Computed values

Within r²SCAN, Mn9Be4Ga3 (space group P4/mmm) is found to have a calculated energy gap of 0.0 eV. Within r2SCANh, HfTi2O6 (space group C2/m) is found to have a calculated energy gap of 4.4 eV. GeBr (space group P-3m1) (start: r²SCAN) was studied in GW (G0W0 from r2SCAN), where its calculated energy gap equals 1.1 eV. Mg2MnReO6 (space group R3) was studied in r²SCAN, where its calculated energy gap equals 0.3 eV. Cs2PdF4 (space group P4_2/mnm) was studied in r2SCAN+rVV10, where its calculated energy gap equals 2.7 eV. Within r²SCAN, Ti3Re3Si2B (space group P-62m) is found to have a calculated energy gap of 0.0 eV. Within GGA-PBE, BaSn2F6 (space group P-3m1) is found to have a calculated energy gap of 3.8 eV. Within DD-r2SCANH, LiF (space group Pm-3n) is found to have a calculated energy gap of 13.6 eV. Experimentally, LiF (NaCl structure, Fm-3m) has a band gap of 13.6 eV. Cs2Cu2ZrTe4 (space group P4_2/mcm) (non-spin-polarized) was studied in GGA-PBE, where its calculated energy gap equals 1.4 eV. BaMg2Sb2 (space group P-3m1) was studied in r²SCAN, where its calculated energy gap equals 1.2 eV. CsSrCl3 (space group Cmcm) (start: r²SCAN) was studied in GW (G0W0 from r2SCAN), where its calculated energy gap equals 8.5 eV. Within r²SCAN, GaTaO4 (space group P2_12_12) is found to have a calculated energy gap of 3.3 eV. Measurements on GaTaO4 (P2/c) find a band gap of 4.61 eV (powder, diffuse reflectance).